Simulation summary

Zn2Sn3O8 (space group C2/m), at 1.5 GPa
functional: PET-OMat-S (machine-learned potential)
volume: 12.8 Å³/atom

Mn2NF (space group R-3m)
functional: MACE-MPA-0 (machine-learned potential)
remark: not the ground state
volume: 14.8 Å³/atom

SnPbGeSi (space group Pmm2)
functional: PET-OMAD-S (machine-learned potential)
volume: 29.1 Å³/atom

orthorhombic ordered Sn0.5Si0.5O2 (space group Pmmm), at 10 GPa
functional: r2SCAN
volume: 9.7 Å³/atom

monoclinic ordered Ti0.75Zr0.25Si2 (space group Cm)
functional: PBE
volume: 15.0 Å³/atom

CdO (space group F-43m)
functional: optB88-vdW+U
volume: 16.8 Å³/atom
experimental value: CdO (Fm-3m): volume = 12.94 Å³/atom (diffraction)

trigonal Al6PAs2Sb3 (space group P3m1), +2.25% biaxial strain in the (0001) plane
functional: LDA
volume: 25.7 Å³/atom

rhombohedral Pb4HgSeTe4 (space group R3m)
functional: PBE
volume: 33.4 Å³/atom